First-principles data

Crystal  Space group  Case  Method  Calculated E_g^dir [eV]  observed
ordered Sn0.5Si0.5O2  I41md  -  TPSS  2.832  -
SnZrSr2O6  I4/m  +0.75% isotropic strain within the (001) plane  DFT-PBEsol  4.018  -
ordered Ge0.375Si0.625  P3m1  -3% isotropic strain within the (0001) plane  DFT-HSE06  1.503  -
zinc telluride  -  +0.5% isotropic strain within the (001) plane  GW (G0W0@PBE)  1.899  unstrained ZnTe (F-43m): band gap 2.26 eV